When Co2Cu2Al (space group Imm2) (-1.5% uniaxial strain along [100], other dimensions held) is calculated with WC, the net magnetic moment is 0.49 μB/atom.
We ran rSCAN on monoclinic Fe2Mn (space group C2/m) (remark: doubtful) and found that its net magnetic moment is 0.00 μB/atom.
We ran DFT (PBE) on orthorhombic CoFe2NiPd2 (space group Amm2) (+3% uniaxial strain along [010]) and found that its net magnetic moment is 1.49 μB/atom.
We ran PBE+U on orthorhombic La3NiO6 (space group Cmc21) and found that its net magnetic moment is 0.30 μB/atom.
When rhombohedral cobalt aluminide (space group R-3m) (spins ferromagnetic) is calculated with r2SCAN meta-GGA, the net magnetic moment is 0.67 μB/atom.
We ran DFT (PBE) on CoInCu (space group P3m1) and found that its net magnetic moment is 0.00 μB/atom.
When trigonal CCr2Hf4N (space group P-3m1) is calculated with optB88-vdW, the net magnetic moment is 0.58 μB/atom.
We ran DFT (PBE) on L10 NiFe (space group P4/mmm) (+1% biaxial strain in the (001) plane) and found that its net magnetic moment is 1.64 μB/atom. Measurements on unstrained NiFe (alloy, Fm-3m) find a saturation moment per atom of 1.64 μB (magnetic induction).
When BaCaMn2Bi4 (space group P4mm) (+2% biaxial strain in the (100) plane, other dimensions held) is calculated with DFT (PBEsol) (remark: not the ground state), the net magnetic moment is 0.99 μB/atom.
We ran WC on a 2D form of Bi2MnTe4 (+1.5% biaxial strain in its plane) and found that its net magnetic moment is 0.71 μB/atom.
We ran DFT (PBE) on cubic gadolinium hexaboride (space group Pm-3m) and found that its net magnetic moment is 1.01 μB/atom.
We ran PBE+U on K4Pd3CoF12 (space group P-1) and found that its net magnetic moment is 0.06 μB/atom.
We ran r2SCAN meta-GGA on fct CoPt (spins alternating (110) planes) and found that its net magnetic moment is 0.00 μB/atom. As measured, CoPt (P4/mmm) has a net moment of 1.2 μB/atom.
We ran DFT-LDA on a 2D form of AlCl2FeO2 (remark: not the ground state) and found that its net magnetic moment is 0.60 μB/atom.
When monoclinic manganese(II) iodide (space group C2/m) (+0.8% uniaxial strain along [010]) is calculated with DFT (PBE), the net magnetic moment is 0.00 μB/atom.
When monoclinic BrMnS2Sb (space group C2/m) (spins ferromagnetic) is calculated with DFT (PBE), the net magnetic moment is 1.00 μB/atom.
When TiFe3N (space group Pm-3m) is calculated with WC, the net magnetic moment is 0.28 μB/atom.
We ran r2SCAN meta-GGA on hexagonal LuMn3O9Y2 (space group P63cm) and found that its net magnetic moment is 0.00 μB/atom.
When Ti2CrN3 (space group P-3m1) (on the lattice of Ti2MoN3) is calculated with r2SCAN meta-GGA, the net magnetic moment is 0.41 μB/atom.
We ran RPBE on orthorhombic B2FeMo (space group Pmc21) (on the lattice of CrFeB2) and found that its net magnetic moment is 0.35 μB/atom.
We ran r2SCAN meta-GGA on cubic AgGeNi2 (space group Fm-3m) (on the lattice of Ni2ZnGe) and found that its net magnetic moment is 0.00 μB/atom.
We ran rev-vdW-DF2 on monoclinic manganese phosphorus triselenide (space group C2/m) and found that its net magnetic moment is 0.00 μB/atom.
When MnFe2Ni9 (space group P-3m1) is calculated with revTPSS, the net magnetic moment is 1.24 μB/atom.
We ran revPBE on WCrSiN (space group Pmm2) and found that its net magnetic moment is 0.28 μB/atom.